Calculated properties

- La2Pt3Bi (space group R-3m): DFT (PBE) volume 22.5 Å³ per atom
- Ca2AuSb (space group Fm-3m, No. 225): DFT (r2SCAN) volume 26.3 Å³ per atom
- Cu4Re3O13 (space group P-42m, No. 111): DFT (r2SCAN) volume 28.4 Å³ per atom
- Cs3TiS4 (space group Pmm2, No. 25): r2SCAN+rVV10 volume 32.9 Å³ per atom
- Sr2CrRuO6 (space group I4/m, No. 87): DFT (r2SCAN) volume 11.7 Å³ per atom
- LiBi3O4I2 (space group Cmcm, No. 63): r2SCAN+rVV10 volume 20.6 Å³ per atom
- TbHf2B6 (space group P6/mmm, No. 191): DFT (PBE) volume 10.7 Å³ per atom
- hcp platinum monohydride: DFT (r2SCAN) volume 9.0 Å³ per atom
- Ba4Cu3FeO8 (space group P4_2/mmc, No. 131): r2SCAN+U volume 15.4 Å³ per atom
- Cu2NbPN4 (space group Pc, No. 7): r2SCAN+rVV10 volume 10.9 Å³ per atom
- InAlF6 (space group Imma, No. 74): DFT (r2SCAN) volume 17.3 Å³ per atom
- K2MnPt3Se6 (space group R-3m, No. 166): r2SCAN+rVV10 volume 24.5 Å³ per atom
- Mn2Ni2GeSi (space group Pmc2_1, No. 26): DFT (r2SCAN) volume 12.6 Å³ per atom
- NaSbS2 (space group Fd-3m): DFT (r2SCAN) volume 22.7 Å³ per atom [measured: NaSbS2 (P-1): volume 23.95 Å³/atom (diffraction)]
- Li3Co2O5 (space group P-1, No. 2): r2SCAN+U volume 8.0 Å³ per atom
- Ta5Si3N (space group P63/mcm): DFT (PBE) volume 14.5 Å³ per atom